First-principles data

Crystal, Symmetry, Functional, Atomic volume [Å³/atom], experiment
CdO, Fm-3m, revTPSS, 13.2, volume 12.94 Å³/atom (diffraction)